With r²SCAN, we obtain for Sr2LaN2 (P-3m1) a net magnetic moment of 0.00 μB per atom.

With HSE, we obtain for LiCaBi (No. 62) a calculated least direct gap of 1.09 eV, a density of 5.45 g/cm³ and an energy above competing phases of -90 meV/atom.

Calculations on ScMoB4 (No. 71) with r2SCAN with the coupling to phonons yield a Sommerfeld coefficient γ in r2SCAN of 6.82 mJ/(mol K²).

With GW (G0W0 from r2SCAN), we obtain for HgPt4S5 (No. 15) (start: r²SCAN) a calculated band gap of 1.80 eV.

With PBEsol, from the optical spectrum, we obtain for Mg2PtP (No. 194) (wavelength: 633, thickness: 10) a plasma energy of the free electrons of 4.35 eV.

With GGA-PBEsol, we obtain for TiFe (Pm-3m) a phonon-limited resistivity at 300 K along the best direction of 7.10 μΩ cm, a ratio of the highest to the lowest resistivity by direction of 1.00, a phonon-limited resistivity at 77 K by Ziman's formula of 0.58 μΩ cm, a rise of the phonon-limited resistivity with temperature at 300 K of 0.405 % per K, a Drude lifetime of the electrons at 300 K of 47.7 fs and a plasma energy in PBEsol of 3.80 eV.

Calculations on La2Th (P-3m1) with GGA-PBEsol yield a logarithmic mean energy of the phonons that couple of 7.2 meV, a London penetration depth without defects of 60 nm, a coherence length without defects of 17 nm, a spread of the superconducting gap over the Fermi surface of 31 % and a product of λ and the phonons' mean square energy of 103 meV².

Calculations on LiOH (anhydrous lithium hydroxide) (No. 142) with r2SCAN, harmonic yield a lowest optical phonon at Γ (negative if imaginary) by r2SCAN of 144 cm⁻¹, a highest phonon at Γ without the LO shift by r2SCAN of 3709 cm⁻¹, a lowest phonon among the waves that double the cell (negative if imaginary) by r2SCAN of 106 cm⁻¹, a most imaginary phonon (negative, or 0 if there is none) by r2SCAN of 0 cm⁻¹, a top of the phonon spectrum by r2SCAN of 3709 cm⁻¹ and a mean phonon frequency by r2SCAN of 812 cm⁻¹. Measurements on LiOH (P4/nmm) find a highest zone-centre phonon of 3678 cm⁻¹ (powder, infrared absorption).

With GGA-PBE, we obtain for ZrFeSi (No. 62) a spin polarisation of the current, negative for the minority spin of 0.0 %.

Calculations on LuIr3Si2 (No. 191) with r²SCAN yield a density of 14.07 g/cm³, an energy above competing phases of 94 meV/atom, a cohesive energy of 6.78 eV/atom and a states at Fermi level of 0.30 per eV per atom.

With r2SCAN+rVV10, we obtain for Bi2Se3 (Fddd) a formation energy of -0.41 eV per atom. Measurements on Bi2Se3 (R-3m) find a formation enthalpy of -139.6 kJ/mol (powder, 298 K, EMF of concentration cells).

With r²SCAN, we obtain for NaSrHg2 (No. 123) a share of sunlight that a flat surface absorbs of 20 %, a plasmonic quality −ε1/ε2 at 800 nm of 4.67, a reflectance at 800 nm of 91 %, a transmittance of daylight through a film 10 nm thick of 63 %, a contrast of the reflectance between polarisations at 800 nm of 4 points and a ratio of the second-greatest to the greatest of the three principal plasma energies of 0.93.

With phonons alone in r2SCAN, at 300 K, we obtain for BaPtSb (No. 194) a mean free path of electrons at 300 K in r2SCAN of 3.2 nm.

With r2SCAN+rVV10, we obtain for Cs2ThBr6 (No. 164) a formation energy of -2.09 eV per atom.

Calculations on NiAs-type MnSe (P63/mmc) (transition: Néel) with r2SCAN fit to orders, mean field yield a mean-field Néel temperature by the fit to orders of 618 K.

With r²SCAN, we obtain for YAlN2 (No. 122) a net magnetic moment of 0.00 μB per atom.